Relaxed structures from a DFT study of interstitial Mo in Si2CN4 (Aea2)

They can include metastable forms and reference structures, such as a clean host or a free molecule. Learned potentials proposed many of the starting structures, and made any amorphous part.

A periodic cell (C12MoN48Si24, charge +3, atomic moments summing to 0.9 μB), relaxed in r2SCAN with forces of up to 0.15 eV/Å left:
85
Lattice="10.9346 0 0 5.4673 -6.963 -7.2743 5.4673 6.963 -7.2743" pbc="T T T"
C 11.061 -0.054 -14.369
C 16.191 0.068 -14.307
C 13.53 -0.034 -12.251
N 13.648 -1.31 -12.158
C 19.185 0.072 -11.879
N 19.059 1.27 -11.891
N 19.322 -1.127 -11.823
N 13.463 1.099 -11.786
Si 7.65 -4.121 -9.735
Si 10.398 -2.815 -9.685
Si 15.862 -2.83 -9.693
Si 11.461 2.785 -9.671
Si 16.917 2.773 -9.719
Si 8.708 4.103 -9.675
Si 14.199 4.136 -9.697
Si 13.138 -4.185 -9.64
N 16.311 -1.233 -9.469
C 16.419 -0.033 -9.477
N 10.725 -1.193 -9.378
C 10.888 0.002 -9.374
N 16.534 1.165 -9.429
N 11.042 1.198 -9.303
N 17.069 -3.843 -8.956
N 10.249 3.833 -8.951
N 15.728 3.772 -8.951
N 11.61 -3.801 -8.939
N 8.885 -3.253 -8.942
N 14.339 -3.141 -8.95
N 7.512 3.096 -8.946
N 12.974 3.19 -8.941
Si 5.965 -4.119 -7.274
Si 11.485 -4.085 -7.264
Si 8.702 -2.894 -7.269
Si 14.194 -2.738 -7.274
Si 7.632 2.654 -7.292
Si 13.162 2.889 -7.266
Si 15.921 4.066 -7.283
Si 10.392 4.171 -7.291
N 5.564 -5.832 -7.072
N 5.839 5.667 -7.056
N 11.177 -5.804 -7.002
N 8.271 -1.278 -7.006
N 13.903 -1.098 -7.015
C 8.231 -0.079 -6.993
C 13.698 0.091 -6.992
N 10.153 5.908 -7.013
N 8.199 1.135 -6.917
N 13.5 1.281 -6.904
Mo 7.98 5.832 -6.893
N 8.789 3.828 -6.557
N 7.494 -3.902 -6.525
N 12.973 -3.707 -6.517
N 10.21 -3.233 -6.511
N 15.694 -3.189 -6.505
N 6.147 3.054 -6.509
N 11.64 3.337 -6.512
N 14.385 3.911 -6.535
Si 11.481 2.835 -4.864
Si 7.649 -4.199 -4.823
Si 13.137 -4.086 -4.845
Si 4.95 -2.827 -4.82
Si 10.38 -2.819 -4.843
Si 5.949 2.749 -4.81
Si 8.698 3.991 -4.785
Si 14.22 4.219 -4.837
C 10.919 0.012 -4.683
N 11.116 1.206 -4.685
N 10.723 -1.177 -4.627
C 5.462 -0.037 -4.556
N 5.428 -1.241 -4.527
N 5.487 1.168 -4.505
N 6.121 -3.874 -4.089
N 11.613 -3.777 -4.101
N 8.871 -3.223 -4.095
N 3.394 -3.074 -4.082
N 7.492 3.061 -4.065
N 12.987 3.221 -4.118
N 4.798 3.822 -4.1
N 10.227 3.764 -4.101
N 2.521 1.126 -2.325
N 8.424 -1.195 -2.138
C 2.652 -0.04 -2.147
C 8.24 -0.005 -2.121
N 8.072 1.186 -2.015
N 2.749 -1.243 -1.798

A periodic cell (C12MoN48Si24, charge +3, atomic moments summing to 2.7 μB), relaxed in r2SCAN with forces of up to 0.12 eV/Å left:
85
Lattice="10.9346 0 0 5.4673 -6.963 -7.2743 5.4673 6.963 -7.2743" pbc="T T T"
C 11.015 -0.067 -14.34
C 16.223 0.063 -14.319
N 13.609 -1.247 -12.117
C 19.174 0.058 -11.884
N 19.035 1.255 -11.887
N 19.32 -1.138 -11.835
C 13.579 -0.031 -11.849
N 13.51 1.149 -11.725
Si 13.14 -4.173 -9.651
Si 7.651 -4.128 -9.745
Si 10.394 -2.82 -9.685
Si 15.87 -2.835 -9.687
Si 11.46 2.788 -9.673
Si 16.915 2.772 -9.722
Si 8.709 4.084 -9.703
Si 14.205 4.151 -9.687
N 16.328 -1.241 -9.452
C 16.435 -0.041 -9.47
N 10.709 -1.194 -9.372
C 10.88 -0.001 -9.381
N 16.54 1.159 -9.436
N 11.049 1.195 -9.326
N 17.074 -3.859 -8.951
N 14.344 -3.138 -8.951
N 10.243 3.82 -8.956
N 11.614 -3.793 -8.942
N 8.882 -3.264 -8.938
N 7.513 3.092 -8.947
N 12.976 3.188 -8.946
N 15.725 3.758 -8.948
Si 5.97 -4.15 -7.266
Si 11.491 -4.09 -7.268
Si 8.707 -2.897 -7.267
Si 14.206 -2.748 -7.274
Si 7.629 2.647 -7.292
Si 13.15 2.871 -7.268
Si 15.906 4.068 -7.28
Si 10.399 4.174 -7.301
N 5.746 5.662 -7.052
N 5.567 -5.839 -7.022
N 11.196 -5.802 -7.005
N 8.257 -1.285 -6.998
N 13.905 -1.112 -7.01
C 8.226 -0.085 -6.989
C 13.69 0.075 -6.991
Mo 7.994 5.772 -7.033
N 10.201 5.901 -7.031
N 8.2 1.129 -6.918
N 13.48 1.263 -6.909
N 8.789 3.836 -6.556
N 7.513 -3.93 -6.514
N 12.979 -3.713 -6.524
N 10.218 -3.23 -6.51
N 15.712 -3.187 -6.516
N 6.144 3.053 -6.514
N 11.627 3.322 -6.521
N 14.372 3.88 -6.54
Si 13.136 -4.103 -4.858
Si 11.472 2.851 -4.864
Si 7.65 -4.141 -4.803
Si 4.948 -2.824 -4.835
Si 10.391 -2.799 -4.844
Si 5.952 2.756 -4.812
Si 8.69 4.052 -4.775
Si 14.218 4.211 -4.849
C 10.914 0.032 -4.685
N 11.094 1.227 -4.68
N 10.735 -1.16 -4.636
C 5.469 -0.033 -4.558
N 5.421 -1.237 -4.547
N 5.509 1.171 -4.49
N 6.124 -3.853 -4.087
N 11.618 -3.769 -4.102
N 8.874 -3.18 -4.093
N 3.404 -3.111 -4.099
N 7.495 3.089 -4.075
N 12.976 3.237 -4.12
N 4.789 3.814 -4.098
N 10.225 3.796 -4.107
N 2.539 1.125 -2.377
C 2.651 -0.05 -2.252
N 8.416 -1.187 -2.116
C 8.239 0.004 -2.116
N 8.074 1.197 -2.028
N 2.716 -1.259 -1.94

A periodic cell (C12MoN48Si24, charge +5, atomic moments summing to 1 μB), relaxed in r2SCAN with forces of up to 0.15 eV/Å left:
85
Lattice="10.9346 0 0 5.4673 -6.963 -7.2743 5.4673 6.963 -7.2743" pbc="T T T"
C 16.313 -0.051 -14.257
C 10.912 0.014 -14.235
N 19.392 -1.198 -11.786
N 13.799 -0.998 -11.805
C 19.183 -0.009 -11.846
C 13.7 0.212 -11.847
N 18.985 1.181 -11.843
N 13.607 1.398 -11.822
Si 7.615 -4.207 -9.704
Si 10.37 -2.873 -9.708
Si 15.845 -2.85 -9.681
N 16.299 -1.241 -9.729
Si 11.443 2.812 -9.701
Si 16.87 2.759 -9.691
Si 8.685 4.111 -9.681
Si 14.195 4.197 -9.691
Si 13.116 -4.029 -9.649
C 16.376 -0.043 -9.568
N 10.775 -1.244 -9.508
C 10.961 -0.045 -9.528
N 11.158 1.148 -9.494
N 16.463 1.145 -9.37
N 8.86 -3.258 -8.972
N 7.49 3.068 -8.963
N 12.954 3.257 -8.96
N 15.706 3.827 -8.962
N 11.592 -3.862 -8.947
N 17.036 -3.838 -8.94
N 14.322 -3.108 -8.905
N 10.19 3.731 -8.924
Si 11.456 -4.21 -7.256
Si 8.724 -2.911 -7.317
Si 7.597 2.773 -7.31
Si 13.123 2.868 -7.296
Si 10.357 4.131 -7.277
Si 15.847 4.169 -7.283
Si 5.948 -4.129 -7.246
Si 14.155 -2.772 -7.224
N 8.427 -1.195 -7.189
N 11.195 -5.865 -7.032
C 8.287 -0.038 -7.039
C 13.63 0.046 -6.992
N 13.411 1.233 -6.962
N 5.591 -5.751 -6.919
N 13.829 -1.142 -6.928
N 5.315 5.776 -6.941
N 10.487 5.757 -6.872
N 8.212 1.188 -6.762
N 6.097 3.12 -6.556
N 12.951 -3.776 -6.513
N 7.451 -3.702 -6.512
N 10.209 -3.257 -6.532
N 15.677 -3.134 -6.505
N 11.611 3.233 -6.542
N 14.338 3.811 -6.528
N 8.851 3.636 -6.413
Si 10.418 -2.874 -4.871
Si 5.958 2.808 -4.885
Si 11.461 2.825 -4.903
Si 8.687 4.423 -4.866
Si 13.127 -4.161 -4.834
Si 7.642 -3.976 -4.831
Si 4.89 -2.766 -4.83
N 10.932 -1.21 -4.761
C 10.91 -0.028 -4.794
N 10.754 1.215 -4.795
Mo 8.667 1.78 -4.792
Si 14.163 4.134 -4.845
C 5.814 0.002 -4.666
N 6.367 1.128 -4.655
N 5.313 -1.075 -4.634
N 11.592 -3.839 -4.089
N 6.129 -3.68 -4.077
N 3.377 -3.126 -4.096
N 8.871 -2.974 -4.117
N 12.91 3.168 -4.103
N 7.483 3.347 -4.103
N 4.716 3.625 -4.094
N 10.066 3.594 -4.1
N 8.338 1.325 -2.735
C 8.376 0.114 -2.391
N 2.478 1.117 -2.265
N 8.43 -1.045 -2.151
C 2.651 -0.072 -2.167
N 2.809 -1.261 -2.021

A periodic cell (C12MoN48Si24, charge +1, atomic moments summing to 0.8 μB), relaxed in r2SCAN with forces of up to 0.19 eV/Å left:
85
Lattice="10.9346 0 0 5.4673 -6.963 -7.2743 5.4673 6.963 -7.2743" pbc="T T T"
C 10.956 0.02 -14.256
C 16.399 0.017 -14.331
C 13.68 0.145 -11.873
N 13.606 1.344 -11.86
N 19.324 -1.265 -11.778
N 13.746 -1.064 -11.821
C 19.103 -0.076 -11.837
N 18.881 1.111 -11.84
N 15.716 -3.023 -11.365
Si 7.652 -4.182 -9.677
Si 13.145 -4.097 -9.697
Si 10.393 -2.882 -9.71
Si 15.874 -2.771 -9.661
Si 11.467 2.784 -9.706
Si 16.912 2.834 -9.685
Si 8.729 4.106 -9.695
Si 14.195 4.144 -9.658
N 10.843 -1.26 -9.565
C 10.968 -0.059 -9.561
N 11.112 1.14 -9.524
C 16.349 0.032 -9.377
N 16.492 1.227 -9.393
N 16.182 -1.16 -9.293
N 11.628 -3.848 -8.95
N 8.887 -3.207 -8.954
N 17.072 -3.785 -8.945
N 14.361 -3.208 -8.921
N 7.515 3.137 -8.935
N 12.981 3.15 -8.94
N 10.244 3.741 -8.946
N 15.718 3.838 -8.929
Si 6.013 -4.114 -7.257
Si 8.735 -2.705 -7.294
N 8.37 -1.055 -7.263
Si 13.116 2.782 -7.255
Si 7.69 2.883 -7.256
Si 10.419 4.172 -7.291
Si 11.425 -4.133 -7.246
Si 14.168 -2.847 -7.243
Si 15.849 4.173 -7.246
N 10.892 5.774 -7.073
N 5.703 -5.756 -6.967
N 10.982 -5.743 -6.991
N 13.75 -1.235 -7
C 13.604 -0.04 -7.009
N 13.461 1.158 -6.96
N 5.272 5.794 -6.938
N 8.178 1.299 -6.714
C 8.359 -0.001 -6.59
N 12.968 -3.855 -6.518
N 7.506 -3.659 -6.519
N 15.697 -3.176 -6.515
N 10.251 -3.097 -6.525
N 6.149 3.18 -6.53
N 11.593 3.163 -6.517
N 14.336 3.76 -6.516
N 8.876 3.926 -6.531
Si 7.701 -4.003 -4.851
Si 6.027 2.803 -4.871
Si 8.742 4.32 -4.855
Si 13.104 -4.204 -4.833
Si 4.901 -2.842 -4.845
Si 10.45 -2.695 -4.842
Mo 8.569 1.028 -4.764
Si 11.38 2.853 -4.839
Si 14.16 4.067 -4.834
C 10.359 -0.009 -4.694
N 5.185 -1.144 -4.603
N 11.006 -1.094 -4.64
C 5.636 -0.041 -4.648
N 6.179 1.075 -4.638
N 10.551 1.308 -4.641
N 11.603 -3.77 -4.086
N 6.173 -3.716 -4.086
N 3.412 -3.239 -4.091
N 8.889 -3.005 -4.082
N 12.928 3.077 -4.102
N 7.559 3.233 -4.127
N 4.74 3.609 -4.092
N 8.153 1.176 -2.597
C 8.232 -0.017 -2.259
N 2.912 -1.23 -2.158
C 2.713 -0.041 -2.178
N 2.526 1.15 -2.132
N 8.317 -1.174 -1.975

A periodic cell (C12MoN48Si24, charge -2), relaxed in r2SCAN with forces of up to 0.17 eV/Å left:
85
Lattice="10.9346 0 0 5.4673 -6.963 -7.2743 5.4673 6.963 -7.2743" pbc="T T T"
C 11.604 -0.038 -14.321
C 16.281 0.042 -14.318
C 13.624 0.098 -12.49
N 13.584 -1.168 -12.019
C 19.156 0.053 -11.893
N 18.967 1.244 -11.88
N 19.325 -1.142 -11.835
N 13.605 1.173 -11.771
Si 7.657 -4.25 -9.699
Si 13.142 -4.134 -9.699
Si 10.383 -2.834 -9.701
Si 15.873 -2.821 -9.697
Si 11.462 2.808 -9.701
Si 16.922 2.827 -9.708
Si 14.205 4.149 -9.697
Si 8.681 4.235 -9.671
C 16.383 0.002 -9.492
N 16.521 1.199 -9.489
N 10.766 -1.202 -9.437
N 16.262 -1.195 -9.425
C 10.929 -0.006 -9.443
N 11.069 1.191 -9.36
N 17.061 -3.814 -8.97
N 8.872 -3.2 -8.971
N 14.338 -3.137 -8.953
N 7.524 3.091 -8.97
N 10.242 3.803 -8.966
N 11.618 -3.793 -8.95
N 12.972 3.199 -8.942
N 15.713 3.786 -8.943
Si 5.961 -4.298 -7.293
Si 11.483 -4.129 -7.273
Si 8.691 -2.902 -7.294
Si 14.226 -2.784 -7.272
Si 7.637 2.725 -7.294
Si 13.146 2.893 -7.264
Si 10.353 4.167 -7.306
Si 15.957 4.192 -7.255
N 5.472 -5.886 -7.077
N 11.27 -5.81 -7.013
N 8.367 -1.253 -7.017
N 13.926 -1.122 -7.025
C 8.245 -0.058 -7.034
C 13.691 0.063 -7.02
N 8.145 1.146 -6.984
N 13.455 1.248 -6.958
N 10.354 5.869 -7.01
Mo 7.95 6.008 -7.01
N 5.761 5.646 -6.943
N 8.802 3.813 -6.561
N 7.481 -3.834 -6.54
N 12.968 -3.702 -6.515
N 10.22 -3.233 -6.529
N 15.712 -3.221 -6.53
N 6.108 2.995 -6.542
N 11.618 3.305 -6.523
N 14.374 3.874 -6.535
Si 7.699 -4.229 -4.861
Si 4.959 -2.858 -4.857
Si 10.377 -2.797 -4.863
Si 13.144 -4.078 -4.839
Si 5.986 2.771 -4.841
Si 11.444 2.889 -4.849
Si 8.653 4.231 -4.825
Si 14.201 4.179 -4.843
N 10.754 -1.149 -4.703
C 10.899 0.051 -4.705
N 11.019 1.252 -4.691
N 5.402 -1.233 -4.643
C 5.506 -0.036 -4.577
N 5.636 1.159 -4.456
N 6.161 -3.831 -4.101
N 11.616 -3.736 -4.103
N 3.421 -3.11 -4.09
N 8.867 -3.131 -4.108
N 7.505 3.149 -4.102
N 12.96 3.221 -4.107
N 4.775 3.766 -4.103
N 10.203 3.844 -4.115
N 2.547 1.113 -2.301
C 8.234 0.016 -2.162
N 8.077 1.211 -2.152
N 8.373 -1.181 -2.121
N 2.729 -1.217 -1.945
C 2.64 0.069 -1.552

A periodic cell (C12MoN48Si24, charge -2, atomic moments summing to 1.7 μB), relaxed in r2SCAN with forces of up to 0.35 eV/Å left:
85
Lattice="10.9346 0 0 5.4673 -6.963 -7.2743 5.4673 6.963 -7.2743" pbc="T T T"
C 16.263 0.037 -14.324
C 11.432 0.11 -14.333
C 13.546 0.04 -12.374
N 13.721 -1.213 -11.94
C 19.157 0.056 -11.881
N 18.949 1.242 -11.872
N 19.344 -1.135 -11.818
N 13.549 1.117 -11.634
Si 7.669 -4.292 -9.728
Si 13.164 -4.126 -9.692
Si 10.387 -2.841 -9.68
Si 15.9 -2.826 -9.701
Si 11.48 2.805 -9.689
Si 16.941 2.818 -9.708
Si 8.703 4.196 -9.672
Si 14.23 4.154 -9.707
C 16.388 0.002 -9.497
N 16.49 1.203 -9.493
N 10.707 -1.198 -9.387
N 16.301 -1.199 -9.433
C 10.912 -0.007 -9.403
N 11.087 1.187 -9.335
N 17.091 -3.821 -8.96
N 8.893 -3.289 -8.951
N 7.544 3.069 -8.964
N 10.261 3.803 -8.964
N 11.642 -3.779 -8.94
N 14.368 -3.14 -8.94
N 12.997 3.214 -8.948
N 15.751 3.813 -8.948
Si 5.93 -4.245 -7.28
Si 11.509 -4.142 -7.269
Si 8.683 -2.965 -7.278
Si 14.237 -2.747 -7.268
Si 7.665 2.708 -7.281
Si 13.184 2.931 -7.269
Si 10.358 4.155 -7.296
Si 15.964 4.238 -7.269
N 16.184 -5.785 -7.073
N 11.287 -5.829 -7.026
N 8.302 -1.326 -7.021
N 13.88 -1.095 -7.043
C 8.137 -0.133 -7.05
C 13.7 0.1 -7.026
N 7.962 1.061 -7.018
N 13.516 1.293 -6.952
N 5.739 5.758 -7.017
N 10.293 5.88 -7.022
Mo 7.811 6.226 -7.029
N 7.486 -3.936 -6.528
N 12.991 -3.692 -6.514
N 10.226 -3.266 -6.529
N 15.746 -3.114 -6.525
N 6.153 3.112 -6.533
N 11.673 3.356 -6.527
N 8.909 3.639 -6.516
N 14.403 3.916 -6.529
Si 10.377 -2.814 -4.868
Si 11.476 2.879 -4.873
Si 7.691 -4.289 -4.826
Si 13.154 -4.078 -4.841
Si 4.973 -2.825 -4.836
C 10.914 0.034 -4.753
N 11.069 1.23 -4.792
Si 6.004 2.806 -4.841
Si 8.697 4.18 -4.84
Si 14.22 4.193 -4.831
N 10.732 -1.161 -4.703
C 5.487 -0.005 -4.564
N 5.393 -1.206 -4.549
N 5.604 1.194 -4.523
N 6.161 -3.83 -4.092
N 11.63 -3.73 -4.102
N 8.876 -3.173 -4.107
N 3.442 -3.14 -4.091
N 7.521 3.136 -4.094
N 12.98 3.226 -4.115
N 4.8 3.802 -4.094
N 10.24 3.794 -4.103
N 2.533 1.04 -2.503
N 8.409 -1.173 -2.151
C 8.249 0.022 -2.171
N 8.07 1.213 -2.141
N 2.767 -1.254 -1.952
C 2.575 0.036 -1.682

A periodic cell (C12MoN48Si24, charge -2, atomic moments summing to 1.7 μB), relaxed in r2SCAN with forces of up to 0.12 eV/Å left:
85
Lattice="10.9346 0 0 5.4673 -6.963 -7.2743 5.4673 6.963 -7.2743" pbc="T T T"
C 10.921 0.033 -14.319
C 16.401 0.016 -14.317
N 13.661 -1.169 -11.861
C 13.638 0.041 -11.92
C 19.095 0.001 -11.876
N 13.601 1.242 -11.921
N 18.949 1.201 -11.854
N 19.234 -1.202 -11.843
N 15.726 -3.006 -11.393
Si 7.646 -4.169 -9.707
Si 13.154 -4.22 -9.696
Si 10.402 -2.865 -9.706
Si 15.853 -2.774 -9.695
Si 11.485 2.784 -9.71
Si 16.94 2.857 -9.714
Si 8.752 4.12 -9.696
Si 14.184 4.184 -9.692
N 10.814 -1.24 -9.464
C 10.937 -0.04 -9.471
N 16.545 1.219 -9.525
C 16.349 0.034 -9.446
N 11.075 1.159 -9.436
N 16.125 -1.146 -9.322
N 11.636 -3.827 -8.958
N 17.082 -3.742 -8.959
N 8.898 -3.239 -8.963
N 13.003 3.113 -8.954
N 10.272 3.766 -8.954
N 14.355 -3.223 -8.949
N 7.543 3.116 -8.946
N 15.722 3.804 -8.947
Si 6.003 -4.097 -7.275
Si 11.458 -4.12 -7.26
Si 14.203 -2.823 -7.276
Si 8.73 -2.731 -7.296
N 8.362 -1.106 -7.293
Si 13.124 2.81 -7.263
Si 10.406 4.151 -7.284
Si 15.86 4.172 -7.276
Si 7.679 2.762 -7.246
N 13.779 -1.201 -7.085
N 11.096 -5.753 -6.981
N 5.628 -5.736 -7.038
C 13.626 -0.009 -7.028
N 5.29 5.802 -6.98
N 10.754 5.788 -7.032
N 13.462 1.183 -6.936
N 8.044 1.192 -6.725
N 12.99 -3.79 -6.524
N 7.518 -3.741 -6.536
N 10.257 -3.128 -6.538
N 15.718 -3.144 -6.525
C 8.223 -0.1 -6.525
N 6.151 3.21 -6.541
N 11.61 3.188 -6.521
N 8.88 3.827 -6.54
N 14.346 3.784 -6.521
Si 7.706 -4.082 -4.863
Si 10.428 -2.662 -4.859
Si 5.962 2.792 -4.877
Si 8.724 4.215 -4.869
Si 13.16 -4.101 -4.84
Si 5.021 -2.718 -4.848
Si 11.353 2.787 -4.846
Si 14.155 4.123 -4.845
N 5.495 -1.156 -4.657
N 10.869 -1.048 -4.668
C 10.217 0.062 -4.659
C 6.093 -0.033 -4.638
Mo 8.219 0.866 -4.6
N 5.631 1.19 -4.58
N 10.527 1.334 -4.613
N 6.172 -3.827 -4.108
N 11.649 -3.693 -4.101
N 3.473 -3.151 -4.103
N 8.911 -3.125 -4.104
N 12.932 3.115 -4.119
N 7.548 3.15 -4.136
N 4.76 3.783 -4.115
C 8.215 -0.17 -2.725
N 8.088 1.116 -2.454
C 2.686 -0.038 -2.18
N 2.46 1.146 -2.164
N 2.899 -1.224 -2.107
N 8.318 -1.205 -1.989

A periodic cell (C24MoN96Si48, charge +2), relaxed in r2SCAN:
169
Lattice="0 -13.9259 0 0 0 -14.5487 10.9346 -6.963 -7.2743" pbc="T T T"
N 10.246 -17.22 -21.076
Si 7.649 -18.037 -19.4
Si 10.425 -16.826 -19.401
Si 8.793 -9.738 -19.39
N 10.861 -15.209 -19.219
C 8.243 -6.923 -19.167
N 7.978 -5.749 -19.151
N 8.526 -8.096 -19.132
N 8.896 -17.106 -18.651
N 7.543 -10.672 -18.654
N 10.293 -10.171 -18.649
Si 8.742 -16.72 -16.98
Si 7.714 -11.067 -16.988
Si 4.947 -9.761 -16.972
Si 10.452 -9.782 -16.97
Si 6.005 -4.127 -16.976
C 8.221 -13.893 -16.763
N 10.894 -8.171 -16.757
N 8.351 -15.093 -16.727
N 8.075 -12.696 -16.734
C 5.424 -6.936 -16.708
N 5.595 -5.742 -16.702
N 5.237 -8.128 -16.645
N 2.76 -15.168 -16.359
N 7.51 -17.681 -16.222
N 10.256 -17.083 -16.234
N 6.189 -10.712 -16.232
N 3.442 -10.217 -16.222
N 8.922 -10.098 -16.226
N 4.777 -3.139 -16.215
Si 4.915 -16.725 -14.551
Si 10.412 -16.712 -14.56
Si 0.545 -11.165 -14.563
Si 6.066 -11.064 -14.563
Si 8.771 -9.73 -14.55
Si 2.196 -4.311 -14.552
Si 7.672 -18.031 -14.548
Si 3.27 -9.876 -14.544
N 0.214 -12.871 -14.377
N 5.747 -12.774 -14.358
N 10.758 -15.085 -14.297
N 4.752 -14.996 -14.288
C 0.309 -14.068 -14.335
C 5.293 -13.869 -14.343
C 10.932 -13.894 -14.275
N 2.861 -8.252 -14.279
N 8.397 -8.102 -14.3
C 2.822 -7.052 -14.288
C 8.165 -6.921 -14.298
N 0.402 -1.396 -14.291
N 2.801 -5.839 -14.236
N 7.917 -5.741 -14.235
Mo 2.535 -14.993 -14.134
N 6.156 -17.584 -13.782
N 8.899 -17.087 -13.798
N 2.064 -10.869 -13.808
N 7.549 -10.706 -13.794
N 4.787 -10.215 -13.798
N 10.272 -10.091 -13.788
N 0.686 -4.015 -13.779
N 3.329 -3.151 -13.82
C 2.62 -13.927 -12.332
N 2.772 -15.209 -12.155
Si 8.743 -16.719 -12.121
Si 2.216 -11.192 -12.103
Si 7.713 -11.068 -12.111
Si 4.945 -9.797 -12.126
Si 10.435 -9.749 -12.111
Si 0.521 -4.271 -12.069
Si 6.015 -4.128 -12.116
Si 3.242 -2.94 -12.062
C 5.451 -6.953 -11.959
N 8.372 -15.091 -11.857
C 8.239 -13.892 -11.889
N 8.097 -12.694 -11.868
N 5.278 -8.146 -11.942
N 5.611 -5.755 -11.939
N 2.565 -12.824 -11.754
N 10.866 -8.145 -11.804
C 0.032 -7.055 -11.846
N 0.147 -5.861 -11.691
N 7.514 -17.684 -11.369
N 10.256 -17.104 -11.377
N 0.694 -10.834 -11.369
N 6.19 -10.72 -11.372
N 3.435 -10.195 -11.389
N 8.916 -10.084 -11.356
N 4.773 -3.177 -11.369
N 2.05 -3.889 -11.334
Si 7.664 -18.051 -9.691
Si 10.419 -16.785 -9.7
Si 4.93 -16.715 -9.684
Si 0.534 -11.129 -9.675
Si 6.037 -11.083 -9.693
Si 3.279 -9.806 -9.714
Si 8.783 -9.745 -9.673
Si 2.219 -4.195 -9.631
N 5.255 -15.079 -9.496
C 5.484 -13.895 -9.479
N 2.9 -8.177 -9.501
N 8.004 -5.761 -9.451
N 10.888 -15.195 -9.386
C 0.042 -13.932 -9.437
N 5.714 -12.715 -9.415
C 2.762 -6.985 -9.433
C 8.261 -6.936 -9.423
N 0.126 -12.732 -9.334
N 8.538 -8.109 -9.328
N 2.63 -5.79 -9.311
N 2.059 -10.754 -8.953
N 4.801 -10.13 -8.96
N 6.155 -17.668 -8.941
N 8.905 -17.108 -8.947
N 7.545 -10.694 -8.941
N 10.294 -10.192 -8.936
N 0.696 -3.815 -8.926
N 3.417 -3.157 -8.941
Si 8.751 -16.73 -7.274
Si 2.226 -11.074 -7.273
Si 7.709 -11.068 -7.27
Si 10.485 -9.919 -7.262
Si 4.965 -9.736 -7.291
Si 5.983 -4.091 -7.259
Si 3.256 -2.77 -7.266
Si 0.541 -4.131 -7.242
N 2.87 -15.08 -7.017
N 8.496 -15.076 -7.015
C 2.736 -13.882 -7.021
C 8.296 -13.884 -7.032
N 2.599 -12.687 -6.955
N 8.115 -12.689 -6.992
N 5.334 -8.107 -7.05
C 5.47 -6.909 -7.049
N 5.607 -5.712 -6.99
N 0.166 -5.74 -6.912
N 7.5 -17.647 -6.519
N 0.705 -10.704 -6.536
N 6.197 -10.688 -6.528
N 3.448 -10.093 -6.539
N 8.947 -10.072 -6.53
N 2.062 -3.759 -6.511
N 4.774 -3.106 -6.506
Si 0.544 -11.084 -4.874
Si 6.031 -11.043 -4.855
Si 3.291 -9.727 -4.871
Si 4.929 -16.666 -4.831
Si 2.222 -4.116 -4.845
C 0.058 -13.91 -4.604
C 5.477 -13.857 -4.585
N 0.203 -12.714 -4.601
N 5.668 -12.669 -4.581
N 2.899 -8.111 -4.59
C 2.786 -6.911 -4.601
N 5.273 -15.046 -4.509
N 2.68 -5.71 -4.542
N 6.139 -17.657 -4.091
N 2.066 -10.706 -4.125
N 4.8 -10.087 -4.102
N 0.697 -3.801 -4.099
N 3.394 -3.08 -4.075
Si 2.212 -11.097 -2.478
Si 0.536 -4.216 -2.448
Si 3.24 -2.861 -2.395
N 2.6 -12.796 -2.342
C 2.696 -13.965 -2.152
C 0.052 -7.033 -2.18
N 0.164 -5.832 -2.179
N 0.699 -10.844 -1.694
N 2.058 -3.885 -1.664
